chalcopyrite ZGP (space group #122); DFT (r2SCAN); V/N: 19.9 Å^3/atom; vs experiment: volume = 20.05 Å³/atom (diffraction)
ordered Hf0.5ZrTi0.5N (space group #6); DFT (PBEsol); V/N: 14.6 Å^3/atom
Na2HgGeS4 (space group #121); optPBE-vdW; V/N: 26.0 Å^3/atom
TlYbF3 (space group #221); hybrid DFT (HSE06) (remark: doubtful: two programs disagree under PBEsol); V/N: 17.1 Å^3/atom
ordered Cd0.8Hg0.2Se0.4Te0.6 (space group #160), under uniaxial strain of +3.6% in the [11-20] direction; MACE-MPA-0 (machine-learned potential); V/N: 34.5 Å^3/atom
AuAlS2 (space group #122); vdW-DF3-opt1; V/N: 20.7 Å^3/atom
C10H8As3O6V (space group #5); HSE06+D3 (remark: doubtful: it relaxed to a cell whose proportions differ from the given one's by over 8%); V/N: 13.4 Å^3/atom
CoAg2Cu2 (space group #139); DFT-LDA; V/N: 12.8 Å^3/atom
Pb3ZnS3Se (space group R3m); PET-OMAD-S (machine-learned potential); V/N: 23.5 Å^3/atom
ordered Ta0.25Nb0.75Fe2 (space group #160), non-spin-polarized; rVV10; V/N: 13.0 Å^3/atom
lead metasilicate (PbSiO3) (space group #59); r²SCAN+rVV10; V/N: 13.8 Å^3/atom; vs experiment: PbSiO3 (P2/c): volume = 14.93 Å³/atom (diffraction)
LaCoH5 (space group Immm); DFT (PBEsol); V/N: 8.5 Å^3/atom